Calculated properties

Experimentally, CdSnO3 (R-3) has a band gap of 3.07 eV (ilmenite). hybrid DFT (HSE06) predicts that ilmenite CdSnO3 has a calculated band gap Eg of 2.8 eV.

DFT (r2SCAN) predicts that a sheet of WSTe [P6_3mc] (number of layers: 4) has a calculated band gap Eg of 0.0 eV.

HSE06@PBE gives a Ge2N2O(010) slab [Cc] (10.8 Å thick) a calculated band gap Eg of 3.2 eV.

In experiments on bulk SiO2 (P42/mnm), the optical gap is 8.75 eV (single crystal, 290 K, optical absorption threshold). HSE06@PBE predicts that the (100) facet of stishovite (SiO2) (10.5 Å thick) has a calculated band gap Eg of 6.7 eV.

hybrid DFT (HSE06) predicts that an InAlO3(10-10) slab [P6_3/mmc] (5.6 Å thick) has a calculated band gap Eg of 3.1 eV.

DFT (PBEsol) predicts that BaAgBi [P6_3/mmc] has a calculated band gap Eg of 0.0 eV.

Measurements on bulk C (diamond, Fd-3m) find a band gap of 5.4 eV (300 K). SCC-DFTB+LJ (tight binding) gives the (0001) facet of lonsdaleite (C) (8.3 Å thick hydrogen-passivated film) a calculated band gap Eg of 7.4 eV.

DFT (PBE) gives a (111) film of SrF2 (about 10 Å thick) a calculated band gap Eg of 6.5 eV.